First-principles data

tetragonal lead monoxide (No. 130); HSE; calculated least direct gap 2.67 eV; calculated band gap with spin-orbit coupling 2.63 eV; vs experiment: PbO (P4/nmm): smallest direct gap = 2.84 eV (300 K, optical absorption), band gap = 1.94 eV (an indirect gap, at 300 K, by optical absorption, on a single crystal)
monoclinic tin(IV) sulfate (No. 14), carriers: electrons; HSE; least vertical distance from the electrons' band to the next, near its edge, in HSE06, up to 5 eV 1.35 eV
monoclinic Ga3Al2O10As (No. 12); r²SCAN+rVV10; density-of-states mass of the electrons 0.38 mₑ; density-of-states mass of the holes 9.83 mₑ; electrons' least distance to the next band, among the states near their edge 1.70 eV; electron mass in the lightest direction 0.37 mₑ; electron mass in the heaviest direction 0.40 mₑ; distance from the electrons' edge to the other spin's 0.00 eV
tetragonal SnPt3HfSc2Sb2 (No. 119); r²SCAN+rVV10; volume 21.1 Å³/atom